Al₅As₃S₃ in Cm, No. 8, temperature: 300, grain: 1 / r2SCAN meta-GGA / lattice thermal conductivity in its best direction at 300 K by the Boltzmann equation in r2SCAN: 22.55 W/(m K) / mean lattice thermal conductivity with one isotope of each element at 300 K by the Boltzmann equation in r2SCAN: 20.65 W/(m K) / share of the heat-carrying phonons' scattering that is by four-phonon collisions at 300 K by the Boltzmann equation in r2SCAN: 6.6 % / free path beyond which half of the heat is carried at 300 K by the Boltzmann equation in r2SCAN: 219.4 nm / lattice thermal conductivity along a at 300 K by the Boltzmann equation in r2SCAN: 21.86 W/(m K) / lattice thermal conductivity along b at 300 K by the Boltzmann equation in r2SCAN: 18.15 W/(m K)
Ni₁₉Ge₁₂ in C2, No. 5 / r²SCAN, harmonic / root-mean-square displacement of Ge along one axis at 298 K by r2SCAN: 0.0831 Å
Ho3GaO6 in Cmc21, (221) surface / r2SCAN meta-GGA (remark: may be polar) / surface energy: 1.32 J/m2
BaNi₂F₆ in P3̄1m, No. 162 / r²SCAN+U (remark: the magnetic order is undecided) / magnetic moment: 0.44 μB/atom
Heusler MgNi₂Sn / r2SCAN meta-GGA / volume: 14.2 Å³/atom [lab value: volume = 14.17 Å³/atom (diffraction)]
Dy₅Sb₂ in Cmcm, No. 63 / r²SCAN+rVV10 (remark: 4f moments left out) / magnetic moment: 0.00 μB/atom
Mn₆FeCo₅(010) in Immm, No. 71 / r2SCAN meta-GGA / surface energy: 2.33 J/m2
MgPt₃Ga₃ in R3m, No. 160 / phonons alone in r²SCAN, at 300 K / mean free path of electrons at 300 K in r2SCAN: 13.6 nm
MnCoB(131) in Fmmm, No. 69 / r2SCAN meta-GGA / surface energy: 2.37 J/m2
forsterite (Mg2SiO4) in Pnma / r²SCANh / formation energy: -3.10 eV/atom [lab value: formation enthalpy = -2174 kJ/mol, or -3.2189 eV/atom (298 K)]
Cu₂HgO₄ in C2/m, No. 12, gap: HSE06, wavelength: 207, period: 83, width: 25, height: 125 / r²SCAN with the gap of HSE06, with independent particles / film's refractive index n at 207 nm: 1.93 / film's extinction coefficient k at 207 nm: 1.17
ScPdSi(112) in Pnma, No. 62 / r2SCAN meta-GGA / work function: 4.04 eV
Sc₄MgIn₃ in Pmma, No. 51 / r²SCAN+rVV10 / volume: 22.1 Å³/atom
SrAs₂P in C2/m, No. 12 / r²SCAN+rVV10 / free path beyond which half of the heat is carried at 300 K by the Boltzmann equation in r2SCAN: 20.6 nm / share of the heat-carrying phonons' scattering that is by four-phonon collisions at 300 K by the Boltzmann equation in r2SCAN: 7.0 %
Zr₂TaC in R3̄m, No. 166 / linear response in r²SCAN / electron-phonon coupling λ in r2SCAN: 0.94
BeCdSn₂P₄ in I4̄, No. 82 / HSE06 hybrid DFT / magnetic moment: 0.00 μB/atom